3R-tungsten disulphide, 2D sheet, 5-layer-thick film / hybrid DFT (HSE06) / calculated band gap: 1.49 eV [experiment: WS2 (R3m): optical gap = 2.02 eV (film, 1 layer, photoluminescence band centre)]